First-principles data

| Crystal | Symmetry | System | Method | Remark | Result | experiment |
|---|---|---|---|---|---|---|
| Sc2Pt2Ge3 | Cmcm | - | HSE06 | doubtful: it includes the strain energy of another functional's geometry | enthalpy of formation -0.90 eV per atom | - |
| Ca2Au4GaGe3 | P-4m2, #115 | +1% uniaxial strain parallel to [001] | r2SCAN | - | cell length a 4.303 Å; cell length c 11.02 Å; ρ 9.408 g/cm3; average nearest-neighbour interatomic distance 2.701 Å; smallest first-neighbour distance of calcium 3.259 Å; distance from Ca to its farthest first-shell neighbor 3.567 Å | - |
| ZrRhAl | P-62m, #189 | - | r2SCAN | - | computed energy band gap 0.00 eV | - |
| FePbTeO6 | P-31c | - | PET-OMat-S (machine-learned potential) | doubtful: it relaxed to a cell whose proportions differ from the given one's by over 8% | shear modulus (VRH average) 49.96 GPa; VRH-averaged elastic modulus E 126.8 GPa; maximum zone-centre vibrational frequency of the computational cell 626.0 cm-1; total energy with respect to the P312-ordered phase -0.991 meV per atom; Poisson's ratio (Hill) 0.269; aggregate compressional wave velocity V_P 4.884 km/s | - |
| RhNi3Cu4 | I4/mmm, #139 | - | MACE-MPA-0 (machine-learned potential) | - | shear modulus (VRH average) 62.29 GPa; VRH-averaged elastic modulus E 165.1 GPa; elastic constant C11 198.1 GPa; elastic constant C12 140.9 GPa; elastic constant C13 135.6 GPa; elastic constant C33 199.4 GPa | - |
| PtRuGeSi | Pm, #6 | - | r2SCAN | - | D(E) averaged from about 0.2 eV below to about 0.2 eV above E_F 0.102 states/eV per atom | - |
| ZrTaCoSi2 | I-4m2 | - | PBEsol+DMFT | - | largest long-lived d-shell local moment in the paramagnetic state 0.648 μB; maximum equal-time d-shell moment 1.527 μB; quasiparticle mass enhancement 1.518 | - |
| Cs2OsCl2Br4 | I4/mmm, #139 | - | BLYP | - | D(E) averaged from about 0.2 eV below to about 0.2 eV above E_F 0.695 states/eV per atom; DOS spin polarization near E_F -99.89 %; maximum local spin moment 1.325 μB | - |
| As4Se2S3 | C2/c, #15 | - | r2SCAN+D3(BJ) | - | smallest first-neighbour distance of selenium 2.361 Å; distance from Se to its farthest first-shell neighbor 2.465 Å | - |
| Mn4N | Pm-3m, #221 | +1.6% uniaxial strain parallel to [111] | LDA | - | D(E) averaged from about 0.2 eV below to about 0.2 eV above E_F 0.933 states/eV per atom; DOS spin polarization near E_F 55.20 %; maximum local spin moment 2.656 μB; ΔE vs. the undeformed cell 3.057 meV per atom; uniaxial normal stress (compression negative) 6.231 GPa | unstrained Mn4N (ε, Pm-3m): ordered moment = 3.85 μB (for Mn, 77 K, corner site Mn I (0,0,0), neutron diffraction) |
| TaPt2S2Se4 | P3m1, #156 | +2% uniaxial strain parallel to [11-20] | MS-B86bl | - | D(E) averaged from about 0.2 eV below to about 0.2 eV above E_F 0.255 states/eV per atom | - |
| Si4AsN3O2 | P1, #1 | 46% unlike-species pairs, P1 ordering | SCAN | - | computed energy band gap 3.71 eV | - |
| WTiMo2S8 | Imm2, #44 | - | rev-vdW-DF2 | - | atomic volume 18.0 Å³/atom | - |
| MgLaYAl | F-43m, #216 | - | revTPSS | - | computed energy band gap 0.00 eV | - |
| C16H4Cl4N4 | P-1, #2 | biaxially strained by +1% in the (010) plane, cell otherwise fixed | HSE06+D3(BJ) | doubtful | harmonic mean of the directional hole effective masses 1.326 mₑ | - |
| Y2C3 | I-43d, #220 | +0.8% uniaxial strain parallel to [001] | r2SCAN | - | atomic volume 14.1 Å³/atom | - |
| Ga5Al3Te3Se5 | P3m1, #156 | - | GLLB-SC | - | m_e* 0.22 mₑ | - |
| NiGe | P63/mmc, #194 | - | PBEsol | - | atomic volume 13.6 Å³/atom | NiGe (Pnma): volume = 13.40 Å³/atom (diffraction) |
| Ga3PAs2 | Immm | - | PBEsol | - | atomic volume 17.9 Å³/atom | - |
| C6F8O4 | P-1, #2 | +1.5% uniaxial strain parallel to [100] | rVV10 | - | atomic volume 11.9 Å³/atom | - |
| Mo3InO9 | P6mm, #183 | - | MVS | - | D(E) averaged from about 0.4 eV below to about 0.4 eV above E_F 0.212 states/eV per atom; DOS spin polarization near E_F 59.91 %; maximum local spin moment 0.342 μB | - |
| C4H6N4O3S2 | P-1, #2 | -1% (100) biaxial strain | r2SCAN+D4 | doubtful | harmonic mean of the directional hole effective masses 6.009 mₑ | - |
| TiCoCu | P4/nmm, #129 | - | PBEsol | - | ρ 7.597 g/cm3; average nearest-neighbour interatomic distance 2.452 Å; cell length a 3.056 Å; cell length c 7.974 Å; shortest distance between copper and a neighbouring atom 2.493 Å | - |
| stannite Cu2ZnSiTe4 | I-42m | +3% biaxial strain in the (110) plane, other dimensions held | PET-OMat-S (machine-learned potential) | - | ΔE vs. the undeformed cell 17.23 meV per atom; mean in-plane normal stress in the tension-positive convention 3.100 GPa | - |
| HfPtS4 | P1, #1 | at 6 gigapascals | LDA | - | computed direct band gap 0.366 eV | - |
| InGa3BP5 | R3m, #160 | - | r2SCAN | - | atomic volume 19.6 Å³/atom | - |
| Sr3Ca3Si10 | C2, #5 | - | r2SCAN | - | ρ 2.994 g/cm3; average nearest-neighbour interatomic distance 2.700 Å; cell length a 7.893 Å; unit-cell edge length b 9.624 Å; cell length c 9.693 Å; conventional unit-cell parameter β 90.06 degrees | - |
| Ba2SiS4 | Ama2 | on the lattice of Sr2SiS4 | HSE06 | - | computed direct band gap 4.155 eV | - |
| PbZn2O3 | Immm, #71 | at 10 gigapascals | PBEsol+U | - | m_e* 0.93 mₑ | - |
| MoTa2SnSe8 | P2/m, #10 | - | rev-vdW-DF2 | - | atomic volume 22.8 Å³/atom | - |
| RbAu2PSe4 | I222, #23 | +2.25% (001) biaxial strain | r2SCAN+SOC | doubtful | m_e* 0.90 mₑ | - |
| TiIrO3 | R3c, #161 | - | r2SCAN | - | D(E) averaged from about 0.2 eV below to about 0.2 eV above E_F 0.513 states/eV per atom; DOS spin polarization near E_F 99.37 %; maximum local spin moment 0.635 μB | - |